Simulation summary

formula & space group & case & functional & remark & result & measured \\
\hline
F-43m GaP(110) on Cmc21 Ge2ON2(110) & - & - & r2SCAN+rVV10 & - & work of separation W$_{sep}$ 1.04 J/m^2; shortest interatomic distance across the interface 1.74 Å; interface dipole barrier -0.0131 eV & - \\
fcc Au(110)/tetragonal CdSiAs$_2$(101) interface & - & - & r2SCAN+rVV10 with HSE06 band edges & this method failed a lab check: a barrier's change between two metals on one substrate & n-type Schottky barrier height 0.981 eV; p-type Schottky barrier height 0.472 eV & - \\
YIr2Si2 & P4/nmm & - & DFT-HSE06 & - & theoretical E$_g$ 0.0 eV & band gap 0 eV (a metal, no gap) \\
Fm-3m Ag(111) on P63/mmc WB2(0001), fit 2 & - & - & r2SCAN+rVV10 & - & work of separation W$_{sep}$ 3.56 J/m^2; shortest interatomic distance across the interface 2.89 Å; work function difference (film minus the substrate) -0.563 eV & - \\
amorphous Hf0.9Al0.1O1.95 on GaN & - & - & r2SCAN with hybrid band edges & a learned potential made the glass; this method failed a lab check: barrier for electrons & electron barrier height 1.87 eV & - \\
W5O12 & P21 & - & DFT-r2SCAN & - & D$_{calc}$ 9.64 g/cc; ΔE vs. competing phases 110 meV per atom; cohesive energy of the solid 6.46 eV/atom; density of states at the Fermi level 0.20 per eV per atom & - \\
B4 zinc oxide & - & - & DFT-r2SCAN & - & net magnetic moment μ 0.0 Bohr magnetons per atom & ZnO (P63mc): saturation moment per atom 0.0045 μB (298 K, defect-induced magnetism, 480 nm thick film, maximum versus thickness; bulk is diamagnetic, SQUID magnetometry) \\
ZrS$_3$/TeO$_2$ heterobilayer & - & - & r2SCAN+rVV10 with HSE06 band edges & this method failed a lab check: barrier for holes & valence band discontinuity ΔE$_v$ (positive if higher in the bottom layer) 0.0252 eV & - \\
R-3c Ga2O3(01-12) on Cmc21 K2S3(010) & - & - & r2SCAN+rVV10 with HSE06 band edges & - & valence band discontinuity ΔE$_v$ (positive if higher in the film) -1.91 eV; conduction band discontinuity ΔE$_c$ (positive if higher in the film) 0.358 eV & - \\
P-62m TaN(11-20) on P4mm PbTiO3(100) & - & - & r2SCAN+rVV10 with HSE06 band edges & this method failed a lab check: a barrier's change between two metals on one substrate & n-type Schottky barrier height 0.819 eV; p-type Schottky barrier height 2.04 eV & - \\
C15 NdMg$_2$(110)/cubic BeS(110) stack & - & - & r2SCAN+rVV10 & this method failed a lab check: work of separation & work of separation W$_{sep}$ 1.07 J/m^2 & - \\
Ti$_2$Si & I4/mcm, tetragonal & substrate: TiN(111) & DFT-r2SCAN & - & strain ε at the optimal simple lattice match with TiN(111) 5.4 %; minimal coincident interface area (MCIA) with TiN(111) at 2% tolerance 116 Å² & - \\
In2Se3-tet/HfSSe heterobilayer & - & - & r2SCAN+rVV10 with HSE06 band edges & - & conduction band discontinuity ΔE$_c$ (positive if higher in the top layer) 0.761 eV & - \\
rutile IrO$_2$(100)/hexagonal Hf$_5$Al$_3$N(10$\bar{1}$0) stack & - & - & r2SCAN+rVV10 & - & work of separation W$_{sep}$ 6.36 J/m^2; shortest interatomic distance across the interface 1.77 Å; work function difference (film minus the substrate) 1.59 eV & - \\
interface of β-Al$_{0.5}$In$_{0.25}$Ga$_{1.25}$O$_3$ with β-(Al$_{0.75}$Ga$_{0.25}$)$_2$O$_3$, strained to β-Al$_{0.5}$Ga$_{1.5}$O$_3$ (010) & - & - & a dielectric-dependent hybrid + SOC & - & conduction band discontinuity ΔE$_c$ (positive if higher in the second layer) 1.31 eV; theoretical band gap E$_g$ of the first layer 5.21 eV; theoretical band gap E$_g$ of the second layer 6.78 eV & - \\
cubic Li$_2$Se(111)/cubic CdS(111)B heterointerface, fit 3 & - & - & r2SCAN+rVV10 with HSE06 band edges & - & valence band discontinuity ΔE$_v$ (positive if higher in the film) 0.0640 eV; conduction band discontinuity ΔE$_c$ (positive if higher in the film) 1.63 eV & - \\
hexagonal MgB$_2$(10$\bar{1}$1)/rock-salt MgO(100) stack & - & - & r2SCAN+rVV10 & this method failed a lab check: work of separation & work of separation W$_{sep}$ 0.770 J/m^2 & - \\
P63mc BeO(10-10) on P6322 BaAl2O4(0001) & - & - & r2SCAN+rVV10 with HSE06 band edges & - & valence band discontinuity ΔE$_v$ (positive if higher in the film) 0.00125 eV; conduction band discontinuity ΔE$_c$ (positive if higher in the film) 3.96 eV & - \\
film of Er on CdZnTe$_2$(001) & - & - & DFT-r2SCAN & - & specific interfacial energy -1.92 J/m^2 & - \\
rock-salt LiF(100)/rhombohedral NaLuS$_2$(10$\bar{1}$4) stack & - & - & r2SCAN+rVV10 & - & work of separation W$_{sep}$ 0.455 J/m^2; shortest interatomic distance across the interface 2.32 Å; interface dipole barrier -1.36 eV & - \\
P4/mmm MnAl(201) on R-3m Bi2Te2Se(0001) & - & - & r2SCAN+rVV10 & this method failed a lab check: work of separation & work of separation W$_{sep}$ 1.11 J/m^2 & - \\
R-3c Zr3O(0001) on R-3c Al2O3(0001) & - & - & r2SCAN+rVV10 & - & shortest interatomic distance across the interface 2.26 Å; interface dipole barrier 1.16 eV & - \\
Ti3P & P42/n & - & DFT-r2SCAN & - & B$_0$ 150 GPa & - \\
Lu4Nb5Mo3Ga6C6 & Cm & (20-3) surface & DFT-PBEsol & - & surface energy 2.0 J/m^2 & - \\